Formula & Space group & Case & Method & Remark & Result & experiment \\
\hline
C₄Cl₃CoO₄Ge & R3, no. 146 & 0.5 GPa & SevenNet-l3i5+D3(BJ) (machine-learned potential) & - & volume per atom 18.1 Å³/atom & - \\
MoO2 & Pbcn & - & BLYP & - & calculated band gap 0.00 eV & - \\
W3Mo3Pt2 & P-4m2 & +2.4% biaxial strain in the (001) plane & GGA-PBEsol & - & density of states within about 0.2 eV of the Fermi energy 0.848 states/eV per atom; ΔE vs. the undeformed cell 16.78 meV/atom; mean in-plane stress σ∥ (positive = tensile) 7.164 GPa & - \\
ordered Cd₀.₅Hg₁.₅PbSiP₄ & C2, no. 5 & - & HSE06 hybrid DFT & - & calculated band gap 0.00 eV & - \\
Hf4BP3 & Pm-3m & at 1.5 GPa & r2SCAN meta-GGA & - & volume per atom 16.7 Å³/atom & - \\
MgTiTe₂ & P6₃/mmc, no. 194 & - & r²SCANh & - & calculated band gap 0.44 eV & - \\
KTlInTiCl6 & R3 & -1% biaxial strain in the (11-20) plane & r2SCAN meta-GGA & - & net spin moment 0.10 Bohr magnetons per atom & - \\
MoMn3 & Cmcm & - & optB86b-vdW+SOC & - & net spin moment 0.72 Bohr magnetons per atom & - \\
Pb₃Sn₂HgTe₆ & C2/m, no. 12 & - & GGA-PBEsol & without LO-TO splitting & maximum zone-center phonon frequency (no LO-TO splitting) 112 1/cm & - \\
SnC & P63mc & +1.6% uniaxial strain along [11-20] & DFT-LDA & - & harmonic average of the effective mass of holes over crystal directions 0.229 m0; ΔE vs. the undeformed cell 2.907 meV/atom; uniaxial stress (tension positive) 3.676 GPa & - \\
TiNbO₄ & I-4m2, no. 119 & - & GGA-PBEsol & - & net spin moment 0.10 Bohr magnetons per atom & - \\
Sn₂SiGe₃Se₁₂ & P1, no. 1 & - & GGA-PBEsol & - & E_f -0.24 eV atom⁻¹ & - \\
AgLi2InF6 & R3 & - & r2SCAN meta-GGA & - & electron effective mass 0.56 m0 & - \\
MgLaCu & C2/m & at 2 GPa & AM05 & - & density of states within about 0.2 eV of the Fermi energy 0.889 states/eV per atom & - \\
Ti₄N₅ & I4/m, no. 87 & - & GGA-PBEsol & doubtful: two programs disagree under PBEsol & extinction coefficient κ (λ = 589 nm) 2.030 & - \\
CsTcF₆ & R-3m, no. 166 & - & r2SCAN meta-GGA & - & density 3.993 g/cm³; average distance from each atom to its closest neighbor 2.043 Å; a-axis length 5.637 Å; lattice constant c 15.63 Å; mean distance between the F site and its first-shell neighbors 1.877 Å & - \\
TiW2Al5 & P4/mmm & - & EAM (force field) & - & lowest optical phonon frequency at Γ (imaginary shown as negative) 65.38 1/cm & - \\
TiNb3S8 & P-3m1 & - & r²SCAN+D3(BJ) & - & E_f -1.33 eV atom⁻¹ & - \\
Ta₂MoO₈ & Cmm2, no. 35 & 10 GPa & r2SCAN meta-GGA & - & a-axis length 3.735 Å; cell length b 20.37 Å; lattice constant c 3.838 Å; density 6.662 g/cm³; average distance from each atom to its closest neighbor 1.864 Å; smallest first-neighbour distance of molybdenum 1.713 Å & - \\
HgF & I4/mmm & - & evGW@r²SCAN & - & calculated band gap 3.97 eV & - \\
U₂Mn₃Si & P6₃/mmc, no. 194 & - & MACE-MPA-0 (machine-learned potential) & - & volume per atom 14.8 Å³/atom & - \\
ordered GaTe₀.₆₂₅Se₀.₃₇₅ & Pm, no. 6 & Pm-ordered, unlike-pair fraction 36% & HSE06+D3 & - & volume per atom 28.7 Å³/atom & - \\
Sn2TiO4 & P42/mbc & - & BLYP & - & calculated smallest direct gap 1.161 eV & band gap 1.5 eV (powder, surface photovoltage spectroscopy) \\
Ba₂CaAu & Pmmn, no. 59 & - & r2SCAN meta-GGA & - & volume per atom 44.8 Å³/atom & - \\